Calculated properties

Calculations on the (100) facet of Au2SnBi [Pmmn, orthorhombic] (film thickness 8.8 Å) with BLYP yield a calculated energy gap of 0.00 eV.

With HSE06, we obtain for a thin (110)-oriented layer of TiMoC (roughly 8 Å in thickness, outermost Ti sites occupied by V) a calculated energy gap of 0.00 eV.

With HSE06, we obtain for SrLa2Sn2 [P4/mbm, tetragonal] a calculated energy gap of 0.00 eV.

Calculations on the (010) surface of BaSrMgAs2 [Cmc21] (17.3 Å film) with HSE06 yield a calculated energy gap of 1.42 eV.

Calculations on the (10-10) facet of Mg2Ga [P63/mmc, hexagonal] (film thickness 10.8 Å) with HSE06 yield a calculated energy gap of 0.00 eV.

With GAM, we obtain for AgCu5Zn4 [P4/mmm, tetragonal] a calculated energy gap of 0.00 eV.

Calculations on the (101) facet of PdNiSn4 [P4/mmm, tetragonal] (film thickness 3.7 Å) with HSE06 yield a calculated energy gap of 0.00 eV.

Calculations on the (110) surface of ZrCuGa [F-43m] (6.3 Å film) with r²SCAN yield a calculated energy gap of 0.00 eV.

With HISS, we obtain for the (110) facet of MgZrPdZn [F-43m, cubic] (film thickness 4.6 Å) a calculated energy gap of 0.00 eV.

With HISS+SOC, we obtain for HgGa4P4Se [R3m, rhombohedral] a calculated energy gap of 1.93 eV.

Calculations on IrRh2Pt [P4/mmm] with HSEsol+SOC yield a calculated energy gap of 0.00 eV.

With LDA, we obtain for the (010) facet of ordered Mg0.5Cd0.25Zn0.25S [Cm, monoclinic] (film thickness 4.0 Å) a calculated energy gap of 3.07 eV.

Calculations on the (001) facet of LaIn3Bi2 [C2/c, monoclinic] (film thickness 18.4 Å) with HSE06 yield a calculated energy gap of 0.00 eV.

With HISS, we obtain for Ti2Au2C [R-3m, rhombohedral] a calculated energy gap of 0.00 eV.

With HSE06, we obtain for V8Au [I4/mmm, tetragonal] a calculated energy gap of 0.00 eV.

With MN12-SX, we obtain for Mg2AgGaS4 [Fmm2, orthorhombic] a calculated energy gap of 3.25 eV.

Calculations on the (110) surface of ScNbO4 [C2/c] (9.0 Å film) with r²SCAN yield a calculated energy gap of 3.54 eV. In experiments on bulk ScNbO4 (monoclinic wolframite-type, P2/c), the band gap is 4.8 eV (powder, UV-vis diffuse reflectance).

With r2SCAN+D4, we obtain for demicheleite-(Cl) (BiSCl) [Pnma] a calculated energy gap of 2.17 eV. Experimentally, BiSCl (Pnma) has a band gap of 1.89 eV (experimental value quoted from Springer Materials).

Calculations on the (100) surface of YInSe3 [P21/m] (13.9 Å film) with r²SCAN yield a calculated energy gap of 2.06 eV.

Calculations on a thin (11-20)-oriented layer of SrAu2Ga2Sn (roughly 9 Å in thickness, outermost Au sites occupied by Cu) with HSE06 yield a calculated energy gap of 0.00 eV.

Calculations on ordered Cd0.1Hg0.3Zn0.6S [Pm, monoclinic] with LDA yield a calculated energy gap of 0.63 eV.

With MVS, we obtain for the (001) facet of Y5Bi4S [I4/m, tetragonal] (film thickness 12.3 Å) a calculated energy gap of 0.00 eV.

Calculations on the (110) facet of Ru2IrSi3 [P4/mmm, tetragonal] (film thickness 6.3 Å) with TM yield a calculated energy gap of 0.00 eV.

Calculations on the (010) facet of MgCdZnTe3 [Imm2, orthorhombic] (film thickness 8.9 Å) with HSEsol+SOC yield a calculated energy gap of 2.40 eV.

With HSE06, we obtain for Hf2Ni2Zn3 [C2/m, monoclinic] a calculated energy gap of 0.00 eV.

With HSE06+D3(BJ), we obtain for an isolated sheet of NbSeTe [R3m, rhombohedral] (3 monolayers) a calculated energy gap of 0.00 eV.

Calculations on Ba2ZnSb2 [Cmc21, orthorhombic] with vdW-DF-cx yield a calculated energy gap of 0.33 eV.

With DD-RSH-CAM, we obtain for ordered AgZn2Al0.5Ga0.5Se4 [Amm2, orthorhombic] a calculated energy gap of 2.30 eV.

Calculations on the (001) surface of Ta4InSe4S4 [F-43m] (5.2 Å film) with HSE06 yield a calculated energy gap of 0.00 eV.

With GGA-PBEsol, we obtain for the (110) facet of Pd8Sn [I4/mmm, tetragonal] (film thickness 17.6 Å) a calculated energy gap of 0.00 eV.

Calculations on Bi3AsTe3 [P21/m] with LDA yield a calculated energy gap of 0.00 eV.

With HSE06, we obtain for LaPd2Hg2 [Fmmm, orthorhombic] a calculated energy gap of 0.00 eV.